formula, symmetry, case, functional, result, experiment
NaLuS2, C2/m, -, PET-OMAD-S (machine-learned potential), atomic volume 21 Å^3/atom, "NaLuS2 (R-3m): volume = 21.69 Å³/atom (300 K, diffraction)"
rock-salt SrS, #225, +3% shear strain between [001] and [110], GGA-PBEsol, harmonic average of the effective mass of holes over crystal directions 0.554 mₑ; Voigt–Reuss–Hill shear modulus 34.57 GPa; Hill Young's modulus E_H 85.26 GPa; strain energy E_s 1.956 meV atom⁻¹; shear stress σ_s 0.786 GPa, -
BN, #216, at 6 GPa, GGA-PBEsol, stiffness matrix element C44 472.6 GPa; polycrystalline Poisson's ratio ν (Hill average) 0.131; longitudinal wave speed c_L in a polycrystal 16.23 km s⁻¹; transverse wave speed c_T in a polycrystalline solid 10.57 km s⁻¹; θ_D^el 1923 K, "BN (F-43m): Poisson's ratio = 0.12 (single crystal, dense-aggregate value from single-crystal elastic constants); BN (F-43m) at ambient pressure: C44 = 480 GPa; BN (cubic, zinc blende, F-43m) at ambient pressure: Debye temperature = 1730 K; BN (zinc blende, F-43m) at ambient pressure: transverse speed of sound = 11200 m/s (orientational average, inelastic X-ray scattering); BN (zincblende, F-43m) at ambient pressure: longitudinal speed of sound = 16420 m/s (orientational average, from measured elastic moduli)"
AuIn2, Fm-3m, -, r2SCAN meta-GGA, room-temperature resistivity 8 micro-ohm cm, "resistivity = 8 μΩ cm (295 K, quoted from Jan et al.)"